AuO (space group I4₁/a) by GW (G0W0 from r²SCAN) -> calculated widest gap near the Fermi level 1.234 eV, calculated gap between filled and empty levels 1.234 eV
zircon-type lanthanum vanadate, In_V, 1 in 6 by HSE06 hybrid DFT (remark: doubtful: the cells may be in different spin or electronic states, so their differences needn't come from the stated change) -> calculated widest gap near the Fermi level 3.993 eV; vs lab value: undoped LaVO4 (monoclinic monazite, P21/c): band gap = 3.5 eV (powder)
magnesium orthosilicate (space group P3̄m1), Pb_Si, 1 in 4 by DSH -> calculated widest gap near the Fermi level 6.154 eV, calculated gap between filled and empty levels 6.154 eV; vs lab value: undoped Mg2SiO4 (forsterite, Pnma): band gap = 8.7 eV (300 K, normal-incidence specular reflectance)
CoO₈Cl₂, Se_Cl in a sheet, 1 in 6 by HSE06 hybrid DFT (remark: doubtful) -> calculated widest gap near the Fermi level 2.104 eV
rhombohedral BiAlO3 (space group R3c), V substituting for Al, 25% V by DFT (PBEsol) -> calculated widest gap near the Fermi level 2.115 eV, calculated gap between filled and empty levels 0.000 eV
GaCoMo (space group F4̄3m) by TPSSh -> calculated widest gap near the Fermi level 0.308 eV, calculated gap between filled and empty levels 0.308 eV
VFrN₂ (space group Fd3̄m) by DFT (PBEsol) -> calculated widest gap near the Fermi level 0.564 eV, calculated gap between filled and empty levels 0.564 eV
chalcopyrite CuGaSe2 (space group I-42d), Hf substituting for Cu, 1 in 8 by HSE06 hybrid DFT -> calculated widest gap near the Fermi level 1.070 eV, calculated gap between filled and empty levels 0.000 eV, net spin moment of the cell 1 μB, largest spin moment on one atom 0.415 μB; vs lab value: undoped CuGaSe2 (I-42d): band gap = 1.68 eV (bulk)
Sr₆SeTe₅ (space group C2/m), I_Te (site 1 of 3), 1 in 15 by HSE06+SOC (remark: doubtful: the cells may be in different spin or electronic states, so their differences needn't come from the stated change) -> calculated widest gap near the Fermi level 2.046 eV
Ta₂Ba₂O₇ (space group Cmcm), neutral Vac_Ba (12-fold site), 44-atom cell by N12-SX (remark: doubtful: the moment doesn't fit the electron count, so bands are partly filled on this k-mesh) -> calculated widest gap near the Fermi level 4.258 eV, calculated gap between filled and empty levels 0.000 eV, net spin moment of the cell 0.500 μB, largest spin moment on one atom 0.164 μB
In3Ga2As2Sb3 (space group R3m) by PBE0-1/3+SOC -> calculated widest gap near the Fermi level 0.916 eV, calculated gap between filled and empty levels 0.916 eV
MgCu2SiS4 (space group Pmn21), Ag substituting for Cu, 12.5% Ag by sX-LDA -> calculated widest gap near the Fermi level 2.920 eV, calculated gap between filled and empty levels 2.920 eV; vs lab value: undoped MgCu2SiS4 (orthorhombic, Pmn21): band gap = 3.2 eV